DFT results

crystal, symmetry, functional, result, experimental value
AgAl2Cl7, "C2, #5", r2SCAN+rVV10, mass density 2.63 g/cm³; energy relative to competing phases 33 meV per atom; cohesive energy 3.57 eV per atom, -
MgMn2CrSe4, I222, DFT (PBE), volume per atom 24.8 Å^3/atom, -
thorium silicate, "I41/a, #88", r2SCAN+rVV10, volume per atom 12.0 Å^3/atom, ThSiO4 (I41/amd): volume 13.45 Å³/atom (diffraction)
phosphorus oxynitride, "C2, #5", DFT (PBE), mass density 1.79 g/cm³; energy relative to competing phases 84 meV per atom; cohesive energy 4.97 eV per atom, -
FeVO(PO4), C2/c, PBE+U, maximum atomic magnetic moment μ_max 3.46 μ_B; magnetisation μ_0M 0.00 T; energy gain of the FM state over the most stable alternative spin configuration -2 meV per magnetic atom, -
CaOs2Si2, "I4/mmm, #139", DFT (r2SCAN), volume per atom 16.9 Å^3/atom, -
Na5Fe3O8, "P1, #1", r2SCAN+U, maximum atomic magnetic moment μ_max 3.74 μ_B; magnetisation μ_0M 0.17 T; energy gain of the FM state over the most stable alternative spin configuration -88 meV per magnetic atom, -
Li2BaSi, Pmmn, hybrid DFT (HSE06), formation energy from the elements -0.32 eV per atom, -
Li3B13N14, "P1, #1", r2SCANh, volume per atom 9.4 Å^3/atom, -
MoO2(OH)2, Cmc21, r2SCAN+D4, net spin moment 0.00 μB/atom, -
TaNiAl, "Cmcm, #63", r2SCAN+rVV10, mass density 10.74 g/cm³; energy relative to competing phases -1 meV per atom; cohesive energy 6.15 eV per atom; electronic density of states at the Fermi level N(E_F) 0.47 per eV per atom, -
calcium ferrite-type CaAl2O4, Pnma, hybrid DFT (HSE06), volume per atom 9.4 Å^3/atom, CaAl2O4 (P21/c): volume 12.76 Å³/atom (diffraction)
Li4Eu3Sb4, "Immm, #71", DFT (r2SCAN), shear modulus 30.9 GPa; elastic modulus 73 GPa, -
U2GeN2, "I4/mmm, #139", DFT (PBE), maximum atomic magnetic moment μ_max 0.86 μ_B; magnetisation μ_0M 0.28 T; absolute spin polarisation at the Fermi level 91 %; energy gain of the FM state over the most stable alternative spin configuration 28 meV per magnetic atom, -
Cs2KScF6, "Fm-3m, #225", hybrid DFT (HSE06), formation energy from the elements -3.46 eV per atom, -
NaMnVO4, "Cc, #9", PBE+U, volume per atom 13.4 Å^3/atom, "NaMnVO4 (Pnma): volume 12.49 Å³/atom (293 K, diffraction)"